[Tersoff (force field)] SiGe (P-4m2), under uniaxial strain of +2% in the [100] direction: volume = 21.5 Å^3/atom
[GGA-PBEsol] ZnGaAlSeS2Te (P1): volume = 23.6 Å^3/atom
[GGA-PBEsol] Sr2WO5 (C2/c), under biaxial strain of +1.2% in the (001) plane: highest Gamma-point phonon wavenumber of the calculated cell = 901.8 cm⁻¹, energy relative to the unstrained structure = 1.658 meV per atom, mean in-plane normal stress in the tension-positive convention = 1.427 GPa
[r²SCAN] Lu2BiSbO6 (R3): volume = 16.7 Å^3/atom
[WC] Na2SnGeTe4 (Fmm2): computed band gap = 0.19 eV
[HSE06] Sr2CdH6 (Fm-3m): computed band gap = 1.99 eV
[r²SCAN] cubic Cs2NaAlF6, under biaxial strain of +1% in the (001) plane: volume = 16.0 Å^3/atom; vs lab value: unstrained Cs2NaAlF6 (R-3m): volume 16.42 Å³/atom (diffraction)
[r²SCAN] Pb4Ge3Si3 (Imm2): enthalpy of formation = 0.28 eV/atom
[r2SCAN+D3(BJ)-ATM+SOC] SnGe3S8 (C2/m) (remark: doubtful): electron effective mass = 0.43 m_e
[TASK] CsRbHgTe (F-43m): photon energy at which the absorption coefficient reaches 10 μm⁻¹ = 3.405 eV, reflectance (589 nm) = 13.23 %, index of refraction at 589 nm = 2.144, extinction coefficient κ (λ = 589 nm) = 0.000, index of refraction at 193 nm = 2.034, extinction coefficient κ (λ = 193 nm) = 0.388
[PET-OMat-S (machine-learned potential)] Be2SnSiAs4 (I-4): volume = 21.0 Å^3/atom
[PBEsol on HSE06 bands with spin–orbit coupling] LiScTe2 (P-3m1): one-third of the trace of the electron mobility tensor at 300 K = 47.12 cm2/V·s, 300 K electron mobility parallel to the basal plane = 56.02 cm2/V·s, c-axis electron mobility at 300 K = 29.32 cm2/V·s, 300 K hole mobility μp, avg. over crystal directions = 144.4 cm2/V·s, basal-plane μp at 300 K = 202.4 cm2/V·s, hole mobility along the c axis at 300 K = 28.40 cm2/V·s
[r²SCAN] WMo2Pt (P42/mmc), on the lattice of TiMo2Pt: electronic density of states near the Fermi level (within about 0.2 eV) = 0.896 states/eV per atom
[DD-RSH-CAM] Rb2ZnGeSe4 (I-42m): computed band gap = 3.58 eV
[HSE12] MoCo2NiAl2 (I4mm) (remark: doubtful: it relaxed to a cell whose proportions differ from the given one's by over 8%): electronic density of states near the Fermi level (within about 0.4 eV) = 0.254 states/eV per atom, spin polarization P close to the Fermi level = -3.91 %, largest single-site spin moment (m_max) = 1.868 μ_B, ΔE_mix vs. P4/mmm MoNi3Al2 and P4/mmm MoCo3Al2 = -279.9 meV per atom
[PBEsol+SOC] FeCo2PtN (P4/mmm): electronic density of states near the Fermi level (within about 0.2 eV) = 0.869 states/eV per atom, largest single-site spin moment (m_max) = 2.656 μ_B, maximum absolute m_orb over all atomic sites = 0.131 μ_B
[HSE06] LaMn2Ga2 (I4/mmm) (remark: not the ground state): volume = 21.6 Å^3/atom
[SevenNet-l3i5 (machine-learned potential)] CuGaSn2O6 (R3) (remark: without LO-TO splitting): highest-frequency Γ mode without LO–TO splitting = 553 cm⁻¹
[HSE06] ZnGeN2 (I-42d): elastic stiffness constant C13 = 150.5 GPa, elastic stiffness constant C33 = 266.1 GPa, elastic stiffness constant C44 = 153.1 GPa, isotropic Poisson ratio (VRH) = 0.264, longitudinal sound velocity vl (polycrystalline) = 7.346 km/s, transverse elastic wave velocity in the polycrystal = 4.160 km/s
[WC] TaV3Zn2C2 (P3m1): electronic density of states near the Fermi level (within about 0.2 eV) = 0.515 states/eV per atom
[r²SCAN] MgAgAs-type LuNiSb: a-axis lattice constant = 6.224 Å, ρ = 9.790 g/cm3, average distance from each atom to its closest neighbor = 2.695 Å, smallest first-neighbour distance of lutetium = 2.695 Å, longest Lu–X distance (X = first-shell neighbor) = 2.695 Å; vs lab value: a = 6.226 Å (295 K, powder X-ray diffraction)
[HSE06] Co2FeGa (P4/mmm), in the unit cell of Co2FeAl: computed band gap = 0.00 eV; vs lab value: unstrained Co2FeGa (Fm-3m): band gap 0 eV (metallic, no gap)
[r²SCAN] CdIn2SiO6 (R-3): direction-averaged hole mass mh (harmonic mean) = 1.585 m_e
[GGA-PBEsol] Nb3Ru4Cu (I4/mmm): electronic density of states near the Fermi level (within about 0.2 eV) = 0.349 states/eV per atom, G_VRH = 100.2 GPa, E_Hill = 265.4 GPa, elastic stiffness constant C11 = 407.0 GPa, elastic stiffness constant C12 = 164.0 GPa, elastic stiffness constant C13 = 188.6 GPa
[r²SCAN] Hf5Te (C2/m): average of the 10 shortest interatomic distances from the Hf site = 3.122 Å
[MACE-MPA-0 (machine-learned potential)] WTi5 (R32), in the unit cell of WAl5 (remark: without LO-TO splitting): highest-frequency Γ mode without LO–TO splitting = 306 cm⁻¹
[GGA-PBEsol] Tl2BaSn2Te4 (C2/m): computed minimum vertical band gap = 0.735 eV
[r²SCAN] Y4Sb3As (Pm-3m): G_VRH = 43.43 GPa, E_Hill = 107.2 GPa, highest Gamma-point phonon wavenumber of the calculated cell = 183.5 cm⁻¹, ΔE_mix vs. Fm-3m YSb and Fm-3m YAs = 42.95 meV per atom, isotropic Poisson ratio (VRH) = 0.234, longitudinal sound velocity vl (polycrystalline) = 4.657 km/s
[LDA] Lu2B2O4SeS (Cm) (remark: doubtful): direction-averaged hole mass mh (harmonic mean) = 0.673 m_e
[HSE06] HfTaNbAl9 (Fmm2): computed band gap = 0.00 eV
[r²SCAN] La2PSe (P4/mmm): ρ = 5.733 g/cm3, average distance from each atom to its closest neighbor = 3.034 Å, a-axis lattice constant = 4.302 Å, c-axis length = 6.067 Å, average of the 6 shortest interatomic distances from the P site = 3.039 Å
[WC] K2ZrWO6 (Fm-3m): computed minimum vertical band gap = 1.904 eV